We ran r2SCAN+rVV10 on Sc3InO [Pm-3m] and found that its mean linear thermal expansion coefficient at 300 K within the full quasi-harmonic approximation (r2SCAN) is 12.0 ppm/K and its absolute ratio of negative- to positive-Grüneisen mode contributions to thermal expansion at 300 K, calculated with r²SCAN is 0.00 %.
We ran r2SCAN on the ScInTe3 (0 1 0) surface [Cmc21] and found that its surface energy per unit area is 0.0 J m-2.
We ran r2SCAN+rVV10 on the RbCd4P3 (0 0 1) surface [P4/mmm] (remark: may be polar) and found that its surface energy per unit area is 0.8 J m-2.
When double perovskite Ba2MnMoO6 is calculated with Boltzmann equation in r2SCAN+U (remark: without scattering by spins), the lattice thermal conductivity anisotropy κ_max/κ_min at 300 K (r2SCAN+U, BTE) is 1.00, the r2SCAN+U BTE phonon thermal conductivity κph in the direction of poorest heat conduction at 300 K is 3.60 W m-1 K-1 and the r2SCAN+U direction-averaged lattice thermal conductivity κL at 300 K is 3.60 W m-1 K-1.
We ran G₀W₀@r2SCAN on Pd3Bi2S2 [C2/m] and found that its G0W0 quasiparticle lifetime of electrons 2 eV above the Fermi level is 5.3 fs, its electron IMFP at 2 eV (G0W0) is 1.7 nm, its electron IMFP at 5 eV (G0W0) is 1.74 nm, its G0W0 hole lifetime at 2 eV is 9.6 fs and its hot-hole inelastic mean free path λh at 2 eV from one-shot GW is 1.4 nm.
When RbPO3 [Pnma] is calculated with r2SCAN+rVV10, the total magnetic moment per atom is 0.0 μB per atom.
We ran r2SCAN on Ba2ThZrO6 [C2/m] and found that its volume is 17 Å^3/atom.
When Ag2AlBSe4 [I-4] is calculated with BSE on r2SCAN, the B K-edge XLD is 2.73 Mb.
We ran r2SCAN+U on BaCo2(PO4)2 [P-3] and found that its ρ is 3.69 g/cm3 and its decomposition energy ΔEd (compound minus competing phases) is 24 meV atom⁻¹.
When TaON (P21/c) is measured, the smallest direct gap is 2.67 eV (powder, optical). When baddeleyite-type TaON (start: r²SCAN) is calculated with G₀W₀@r2SCAN, the smallest vertical quasi-particle gap at the G₀W₀ level with an r²SCAN reference is 3.23 eV and the Eg,dir − Eg (G0W0 on r2SCAN) is 0.20 eV.
We ran r2SCAN on Mg3SeS2 [C2/c] and found that its ΔEf is -1.6 eV/atom.
When CaPt4Si2 [P42/mnm] is calculated with r2SCAN, the intraband plasma energy at the r2SCAN level is 4.06 eV, the line resistivity at 8 nm linewidth and 300 K (square cross-section, r2SCAN) is 26.9 micro-ohm cm, the electrical resistivity due to phonon scattering at 77 K, calculated with Ziman's formula and the r2SCAN functional is 5.67 micro-ohm cm, the Drude momentum relaxation time at T = 300 K calculated with r²SCAN is 9.6 fs, the r2SCAN relative temperature coefficient of the electron-phonon resistivity, d(ln ρ)/dT, at 300 K is 0.361 % per K and the resistivity anisotropy ρ_max/ρ_min (r2SCAN) is 2.71.
We ran an optimally tuned hybrid (PBE-based, with a spin-orbit correction) on AgAl3As2Se2 [P-4m2] and found that its theoretical difference between the minimum direct gap and the fundamental gap with the optimally tuned hybrid functional is 0.00 eV.
We ran r2SCAN+U on Cu2Ta2O7 [P-1] and found that its theoretical lowest direct bandgap is 2.35 eV and its theoretical electronic band gap Eg with SOC included is 2.22 eV.
When Hf4TiN4 [I4/m] is calculated with r2SCAN (remark: the magnetic order is undecided), the maximum on-site magnetic moment is 0.22 μB, the μ_0M_s is 0.05 T, the magnitude of the spin polarization at the Fermi level is 14 % and the ferromagnetic stabilization energy relative to the lowest competing magnetic order is -2 meV per magnetic atom.
We ran r2SCAN on TiW3P4 [Pm] and found that its bulk modulus B0 is 189 GPa.
We ran HSE06 on CrGeSbO6 [P42nm] (remark: without scattering by spins) and found that its lattice thermal conductivity along the a axis at 300 K from the Boltzmann transport equation with HSE06 is 32.06 W m-1 K-1, its lattice thermal conductivity along the b axis at 300 K from the Boltzmann transport equation with HSE06 is 32.06 W m-1 K-1, its c-axis lattice thermal conductivity at 300 K from the Boltzmann transport equation with HSE06 is 40.36 W m-1 K-1, its mean phonon thermal conductivity κph at 300 K for isotopically pure material (Boltzmann transport, HSE06) is 35.72 W m-1 K-1 and its lattice thermal conductivity along the most conductive direction at 300 K from the Boltzmann transport equation with HSE06 is 40.36 W m-1 K-1.
When La5P4Te [Immm] is calculated with r2SCAN+rVV10, from the Fermi surface, the average plasma frequency is 2.78 eV.
We ran r2SCAN+rVV10 on Nb5Se4 [I4/m] and found that its ΔEf is -0.8 eV/atom.
We ran HSE06+D3 on BiGa2Se4 [P4/nnc] and found that its theoretical lowest direct bandgap is 2.83 eV, its ρ is 6.21 g/cm3 and its decomposition energy ΔEd (compound minus competing phases) is -19 meV atom⁻¹.
We ran r2SCAN on Y2NiGe6 [Cmce] and found that its ρ is 6.56 g/cm3, its decomposition energy ΔEd (compound minus competing phases) is -19 meV atom⁻¹, its E_coh per atom is 4.60 eV/atom and its electronic density of states at the Fermi level N(EF) is 0.22 per eV per atom.
As measured, Hf2S (P63/mmc) has a density of 11 g/cm³ (x-ray). When Hf2S [P-3m1] is calculated with r2SCAN, the ρ is 11.15 g/cm3, the decomposition energy ΔEd (compound minus competing phases) is 30 meV atom⁻¹, the E_coh per atom is 6.37 eV/atom and the electronic density of states at the Fermi level N(EF) is 0.24 per eV per atom.
When Si(CN2)2 [Pn-3m] is calculated with G₀W₀@r2SCAN, the theoretical spin-orbit-corrected G0W0 minimum direct gap is 7.00 eV and the theoretical direct QP gap minus fundamental QP gap (G_0W_0, SOC included) is 0.00 eV.
We ran Boltzmann transport with scattering in proportion to the density of states (r2SCAN's bands fitted to HSE06's, with spin-orbit coupling) on ordered AuIn0.5Ga0.5O2 [P-3m1] (temperature: 600, bands: hse06, doping: 21) and found that its thermoelectric power for 10²¹ holes/cm³ at 600 K assuming a relaxation time inversely proportional to the density of states is 103 μV K⁻¹.